Computed values

Within BEEF-vdW, monoclinic Sn₂ZrS₆ in C2/m, #12 is found to have a calculated direct band gap of 1.188 eV.
Within r2SCAN meta-GGA, tetragonal Ga₂InP₂As in I-4m2, #119 (+3.6% isotropic strain within the (001) plane) is found to have a volume of 24 Å3/atom.
K2TlTaSe4 in I-42m (-2.4% biaxial strain in the (001) plane) was studied in r2SCAN meta-GGA, where its lattice strain perpendicular to the (001) planes equals 0.695 %.
Within AM05, tetragonal AlAg₅ in P4/mmm, #123 (P = 3 GPa) is found to have a D(E) averaged from about 0.2 eV below to about 0.2 eV above EF of 0.281 states/eV per atom.
In experiments on Cd0.5Zn0.5S0.5Se0.5 (wurtzite, P63mc), the band gap is 2.43 eV (film, 300 K, optical transmission). ZnCdSSe in Cm (at 1.5 GPa) was studied in GW (G0W0@HSE06), where its calculated band gap equals 2.6 eV.
tetragonal ZnNa₂SiSe₄ in I-42m, #121 was studied in DFT (PBEsol), where its volume equals 22 Å3/atom.
CdAl2SeTe3 in P1 (on the lattice of ZnAl2SeTe3) was studied in DFT (PBEsol), where its avg. NN distance rNN equals 2.520 Å and its mean Cd-site bond distance (CN = 4) equals 2.731 Å.
Within r2SCAN meta-GGA, Mg3HgIr2Cu6 in R3m is found to have a volume of 15 Å3/atom.
Within DFT (PBEsol), orthorhombic ordered Ta₀.₂₅Nb₀.₇₅ in Cmcm, #63 is found to have a softest optical mode frequency at q = 0 (negative if unstable) of 98.55 1/cm, an electron-phonon coupling constant λ of 1.181 and an electron mean free path (EMFP) at 300 K of 2.663 nm.
Within r2SCAN meta-GGA, orthorhombic SrBa₂O₃ in Immm, #71 (uniaxially strained by +3% along [010], zero transverse strain) (remark: without LO-TO splitting) is found to have a highest phonon wavenumber at q = 0 (without LO–TO splitting) of 331 1/cm.
Within r2SCAN meta-GGA, Ga3AlAs3Sb in R3m is found to have a formation energy of -0.4 eV per atom.
orthorhombic In₂VTi₃Hf₂C₂ in Fmmm, #69 was studied in SevenNet-0 (machine-learned potential), where its formation energy equals -0.5 eV per atom.
Within rVV10, hexagonal InZr₄GeN₂ in P-6m2, #187 is found to have a volume of 17 Å3/atom.
As measured, CaF2 (fluorite, Fm-3m) has a highest zone-centre phonon of 323 cm⁻¹ (single crystal, 300 K, Raman spectroscopy). Within r2SCAN meta-GGA, tetragonal calcium fluoride in P4₂/mnm, #136 (remark: without LO-TO splitting) is found to have a highest phonon wavenumber at q = 0 (without LO–TO splitting) of 435 1/cm.
trigonal Mo₄TiNb in P3m1, #156 was studied in HISS, where its calculated band gap equals 0.0 eV.
hexagonal Hf₂N₂Se in P6₃/mmc, #194 was studied in vdW-DF (remark: doubtful: it includes the strain energy of another functional's geometry), where its total-energy difference E − E_P-3m1 equals -9.62 meV atom⁻¹.
orthorhombic Sn₂CuAu₂Ni in Immm, #71 (P = 4 GPa) was studied in PET-OMat-S (machine-learned potential), where its softest optical mode frequency at q = 0 (negative if unstable) equals 51.16 1/cm.
In experiments on SiC (3C, F-43m) at ambient pressure, the electronic permittivity is 6.52 (index squared extrapolated to zero photon energy, refractive index extrapolation). In experiments on SiC (8-layer polytype, P63mc), the size of the birefringence is 0.0377 (doped, at 584 nm, interference fringes in a prism). In experiments on SiC (trigonal) at ambient pressure, the refractive index is 2.654 (293 K). 8H-silicon carbide (P = 2 GPa) was studied in r²SCAN+D4, where its softest optical mode frequency at q = 0 (negative if unstable) equals 115.2 1/cm, its average electronic part of the relative permittivity equals 6.555, its orientationally averaged refractive index in the long-wavelength limit equals 2.560 and its birefringence Δn (ne − no) equals 0.031.
hexagonal NiLaAs in P6₃/mmc, #194 was studied in DFT-LDA, where its D(E) averaged from about 0.2 eV below to about 0.2 eV above EF equals 0.443 states/eV per atom.
MoSi2-type AlCr₂ (ε_[100] = -1%, uniaxial) was studied in HSE12, where its softest optical mode frequency at q = 0 (negative if unstable) equals 279.7 1/cm.
FrPtF6 in R-3m was studied in PET-MAD-S 1.6 (machine-learned potential) (remark: doubtful: it relaxed to a cell whose proportions differ from the given one's by over 8%), where its C11 equals 33.54 GPa, its C12 equals 16.65 GPa, its C13 equals 14.32 GPa, its C33 equals 36.29 GPa and its C44 equals 0.37 GPa.
tetragonal Zn₂PdZr₃ in P4/mmm, #123 was studied in DFT (PBEsol), where its D(E) averaged from about 0.2 eV below to about 0.2 eV above EF equals 0.797 states/eV per atom, its G_VRH equals 28.69 GPa, its aggregate Young's modulus Y (VRH) equals 80.07 GPa, its C11 equals 141.0 GPa, its C12 equals 122.0 GPa and its C13 equals 118.2 GPa.
trigonal AlIn₂N₃ in P3m1, #156 (-2% isotropic strain within the (0001) plane) was studied in r2SCAN meta-GGA, where its elastic strain energy equals 11.56 meV atom⁻¹ and its average in-plane stress (tensile positive) equals -6.736 GPa.
orthorhombic Al₅NbTi₂ in Pmm2, #25 was studied in MS-B86bl, where its formation energy equals -0.4 eV per atom.